Si9Sn (space group R3m) by DFT-PBE → formation energy 0.08 eV per atom
As2Ga3P (space group P3m1) by PET-MAD-S 1.6 (machine-learned potential) → elastic constant C44 37.94 GPa, Poisson's ratio (Hill average) 0.237, Vickers hardness (empirical estimate) 6.505 GPa, longitudinal speed of sound in a polycrystal 5.036 km/s, transverse speed of sound in a polycrystal 2.958 km/s, elastic Debye temperature 348.8 K
BiNbO6Sn2, free-standing 2D crystal, +3.2% biaxial strain in its plane by DFT-HSE06 → calculated smallest direct gap 3.776 eV
C2Mo2N3Nb3 (space group Amm2) by SevenNet-0 (machine-learned potential) → shear modulus (Hill average) 128.3 GPa, Young's modulus (Hill average) 334.2 GPa, Poisson's ratio (Hill average) 0.302, longitudinal speed of sound in a polycrystal 7.459 km/s, transverse speed of sound in a polycrystal 3.973 km/s, elastic Debye temperature 595.0 K
Co2Fe2N (space group P4/mmm), +1.6% biaxial strain in the (001) plane, other dimensions held by MACE-MPA-0 (machine-learned potential) → energy relative to the unstrained cell 7.167 meV/atom, mean in-plane stress, positive in tension 6.647 GPa
AlInSb3Y (space group I4mm) by PET-OMAD-S (machine-learned potential) → volume 26.8 Å³ per atom
HfNb2Si4W (space group Pmmm), at 20 GPa by DFT-PBE → density of states within about 0.2 eV of the Fermi level 0.472 states/eV per atom
SeTeZn2 (space group P3m1) by Stillinger-Weber (force field) → bulk modulus 78 GPa
Au7Cu3 (space group C2), +3% biaxial strain in the (100) plane by EAM (force field) → energy relative to the unstrained cell 10.85 meV/atom, mean in-plane stress, positive in tension 3.726 GPa
La3O6Sc (space group Pm) by vdW-DF (remark: doubtful: it includes the strain energy of another functional's geometry) → formation energy -3.78 eV per atom
Be3HgS2Te2 (space group R3m) by vdW-DF-cx → calculated band gap 0.99 eV
HfO4Ti (space group Cmmm) by DFT-PBEsol → formation energy -3.26 eV per atom [experimental value: HfO4Ti (orthorhombic alpha-PbO2 type, disordered, Pbcn): formation enthalpy -2034 kJ/mol (powder, 298 K, oxide-melt solution calorimetry with tabulated oxide enthalpies)]
HfNbTiN3 (space group Imm2), on the lattice of HfZrTiN3 by vdW-DF-C09 → density of states within about 0.2 eV of the Fermi level 0.387 states/eV per atom
Na3SbSeS3 (space group R3m), -0.75% biaxial strain in the (0001) plane by MACE-MPA-0 (machine-learned potential) → energy relative to the unstrained cell 0.125 meV/atom, mean in-plane stress, positive in tension -0.102 GPa
Re2S3Se, sheet by DFT (LDA) (remark: doubtful) → work function 4.85 eV
Al3Bi4Ga (space group P-43m), -1% biaxial strain in the (001) plane by DFT-PBEsol → volume 31.6 Å³ per atom
PtSiV (space group F-43m) by DFT (LDA) → net magnetic moment 0.32 μB per atom
NbO4Y (space group Cmmm), at 12 GPa by LAK → hole mass (harmonic mean over directions) 2.130 m_e
Nb2P3Ta (space group P-3m1) by DFT-PBEsol → formation energy -0.62 eV per atom
C2O6Sn (space group C222) by HSE06@PBE → calculated band gap 4.27 eV
monoclinic HfO2 (space group P21/c) by DFT-PBEsol → elastic Debye temperature 462.6 K [experimental value: Debye temperature 484 K (polycrystal, from elastic constants, from sonic-resonance elastic moduli)]
HgGa2Te4 (space group I-4) by DFT (LDA) → mean electron effective mass 0.07 electron masses
C2FSc3 (space group P-3m1), P3m1 order with 33% unlike pairs by SevenNet-l3i5 (machine-learned potential) → energy relative to the P-3m1 order with 33% unlike pairs -0.001 meV/atom
HfZrGe2O8 (space group Pmmm) by MACE-MPA-0 (machine-learned potential) → shear modulus (Hill average) 93.30 GPa, Young's modulus (Hill average) 240.4 GPa